First-principles data

r2SCAN meta-GGA predicts that hexagonal Ta5N6 (space group P6_3/mcm, #193) has a mass per unit volume of 13.53 g cm⁻³, an energy above the lowest-energy combination of other phases of 18 meV/atom, an E_coh of 7.54 eV per atom and a N(EF) of 0.354 per eV per atom.
HSE06, of the electrons alone, at long wavelengths gives cubic RbNbO3 a birefringence magnitude of 0.000 and an index of refraction of 2.330.
r2SCAN meta-GGA gives cubic LiSi8 (space group P-43m, #215) a highest zone-centre vibrational wavenumber excluding the longitudinal-optical (LO) shift of 519 cm^-1, a lowest optical phonon frequency of 143 cm^-1 and an RMS phonon frequency of 341 cm^-1.
r2SCAN+rVV10 gives AsOBr (space group Pbcm) a net magnetization of 0.00 Bohr magnetons per atom.
r2SCAN meta-GGA gives rhombohedral BaHf(BO3)2 (space group R-3, #148) a static k value of 12.8.
r2SCAN meta-GGA predicts that Y2TiAl3 (space group R-3m) has a maximum local moment m_max of 0.69 Bohr magnetons, a net magnetization of 0.00 T, an absolute spin polarisation at the Fermi level of 0.0 % and an E(lowest non-FM order) − E(FM) of -22 meV per magnetic atom.
r2SCAN meta-GGA gives Hg3As2O6 (space group P312) a mass per unit volume of 8.61 g cm⁻³, an energy above the lowest-energy combination of other phases of 46 meV/atom, an E_coh of 3.11 eV per atom and a N(EF) of 0.07 per eV per atom.
r2SCAN+rVV10 predicts that rhombohedral ScSiTe3 (space group R-3, #148) has a mass per unit volume of 4.96 g cm⁻³, an energy above the lowest-energy combination of other phases of -47 meV/atom and an E_coh of 4.11 eV per atom.
r2SCAN meta-GGA gives ferroelectric LiNbO3 a largest principal effective mass of holes of 5.32 m₀, a separation ΔE between the top valence band and the next lower band at the hole band edge of 0.00 eV, a closest approach in energy of the next band to the lowest conduction band in the vicinity of the CBM of 0.00 eV, a minimum VB1–VB2 splitting over states near the VBM of 0.00 eV and an n-type Fermi surface complexity factor Nv*K* of 10.9.
r2SCAN meta-GGA predicts that Na2S2 (space group P21/c) has a calculated lowest direct bandgap of 2.21 eV.
r2SCAN meta-GGA gives hexagonal PtAlO2 (space group P6_3/mmc, #194) a formation energy of -2.20 eV per atom.
r2SCAN meta-GGA gives B1 LiBr a mass per unit volume of 3.50 g cm⁻³, an energy above the lowest-energy combination of other phases of 7 meV/atom and an E_coh of 3.19 eV per atom. In experiments on LiBr (Fm-3m), the density is 3.464 g/cm³ (298 K, given as specific gravity) and the cohesive energy is 614 kJ/mol (heats of formation).
r2SCAN meta-GGA gives monoclinic Nb9O21(PO4) (space group C2, #5) a net magnetization of 0.00 Bohr magnetons per atom.
r2SCAN+rVV10 predicts that K2TeCl6 (space group P21/c) has a mass per unit volume of 2.72 g cm⁻³, an energy above the lowest-energy combination of other phases of -60 meV/atom and an E_coh of 2.88 eV per atom. Measurements on K2TeCl6 (phase not stated) find a density of 2.645 g/cm³.
r2SCAN meta-GGA predicts that tetragonal ordered Hg0.5Cd0.5 (space group P4/mmm, #123) has a mass per unit volume of 11.23 g cm⁻³, an energy above the lowest-energy combination of other phases of 15 meV/atom, an E_coh of 0.75 eV per atom and a N(EF) of 0.30 per eV per atom.
r2SCAN+rVV10 gives monoclinic Li3BN2 (space group C2/c, #15) a calculated lowest direct bandgap of 4.00 eV.
r2SCAN meta-GGA gives NbPt3 (space group Pmmn) a volume per atom of 15.6 A^3/atom. Experimentally, NbPt3 (P21/m) has a volume of 15.35 Å³/atom (diffraction).
r2SCAN meta-GGA gives monoclinic LaTaO4 a volume per atom of 13.7 A^3/atom. Measurements on it find a volume of 13.63 Å³/atom (diffraction).
r2SCAN+rVV10 predicts that Mg2Cd2Nb2O9 (space group P-3c1) has a mass per unit volume of 5.66 g cm⁻³, an energy above the lowest-energy combination of other phases of 52 meV/atom and an E_coh of 5.56 eV per atom.
r2SCAN meta-GGA predicts that cubic AuPb2 (space group Pa-3, #205) has a formation energy of -0.02 eV per atom. In experiments on AuPb2 (I4/mcm), the formation enthalpy is -9.601 kJ/mol, or -0.03317 eV/atom (298 K, drop solution calorimetry in liquid lead).
r2SCAN+rVV10 gives HgTe (space group Pm-3m) a volume per atom of 26.5 A^3/atom. Experimentally, HgTe (F-43m) has a volume of 34.01 Å³/atom (diffraction).
r2SCAN+rVV10 predicts that Ruddlesden-Popper Ba2SnO4 (space group I4/mmm, #139) has a volume per atom of 16.2 A^3/atom. When it is measured, the volume is 16.17 Å³/atom (diffraction).
DFT-LDA predicts that SiP2 (space group P-3m1) has an inverse absorption coefficient α⁻¹ at 30.4 nm from time-dependent density functional theory of 253.2 nm, an inverse absorption coefficient α⁻¹ at 58.4 nm from time-dependent density functional theory of 22.5 nm, a TDDFT reflectance at 30.4 nm of 0.40 %, a TDDFT reflectance at 58.4 nm of 21.0 % and an optical penetration depth at 30.4 nm divided by that at 58.4 nm of 11.3.
DFT (PBEsol) predicts that cubic Zr3NbN4 (space group Pm-3m, #221) has an Allen–Dynes logarithmic average frequency of 19.5 meV, a London penetration depth λL in the clean limit of 33 nm, a ξ0 (clean limit) of 29 nm, a spread of SC gap Δ(k) over the FS of 49 % and an electron–phonon coupling constant times mean square phonon energy of 1178 meV².